- Fe7Mn (space group P-6m2): MEAM (force field) C44 38.88 GPa, νH 0.379, longitudinal sound speed in the polycrystalline material 5.400 km/s, transverse elastic wave velocity in the polycrystal 2.387 km/s, θD from elastic constants 352.0 K
- Li3Bi (space group P63/mmc), ε = +2.4% along [11-20], all other strain components zero: HSE06@PBE computed lowest direct bandgap 1.446 eV
- SbBN2 (space group P3m1): PW91 computed E_gap 0.00 eV
- FeSi-type OsSi (space group P213): SevenNet-l3i5 (machine-learned potential) V/N 13.8 Å3/atom [experiment: volume = 13.22 Å³/atom (diffraction)]